Cr3VC4 [No. 47] | HSE06 | maximum site-projected spin moment: 2.155 Bohr magnetons
NiNa2F5 [No. 12] | r2SCAN | maximum site-projected spin moment: 2.160 Bohr magnetons
MnLiO2 [No. 2], -3% isotropic strain within the (001) plane | r2SCAN | maximum site-projected spin moment: 3.558 Bohr magnetons; vs measured: MnLiO2 (Pmmn): ordered moment = 3.69 μB (for Mn, at 11 K, by neutron diffraction, on a powder)
Ni3TeO6 [No. 146] | SCAN | maximum site-projected spin moment: 1.664 Bohr magnetons; vs measured: ordered moment = 1.93 μB (for Ni, 1.5 K, neutron powder diffraction)
AgFeF3 [Pnma] | r2SCAN | maximum site-projected spin moment: 3.690 Bohr magnetons
CrCsP2Se7 [No. 5], +1% [100] uniaxial strain | LDA | maximum site-projected spin moment: 2.650 Bohr magnetons
ReCs2Cl6 [No. 225] | LDA | maximum site-projected spin moment: 2.061 Bohr magnetons | Voigt–Reuss–Hill shear modulus: 11.51 GPa | aggregate Young's modulus Y (VRH): 29.43 GPa | elastic tensor component C11: 33.31 GPa | elastic tensor component C12: 16.55 GPa | elastic tensor component C44: 14.23 GPa
Mn2SeTe [No. 187] | BLYP | maximum site-projected spin moment: 3.924 Bohr magnetons
Fe2Ca2SrO5 [No. 71] | PBE+U | maximum site-projected spin moment: 3.680 Bohr magnetons
Tl2FeBa2O6 [No. 139] | r2SCAN | maximum site-projected spin moment: 3.560 Bohr magnetons
EuGe4Si2 [No. 63] | PBE+U | maximum site-projected spin moment: 6.750 Bohr magnetons
VS2, sheet | PBE+U | maximum site-projected spin moment: 1.100 Bohr magnetons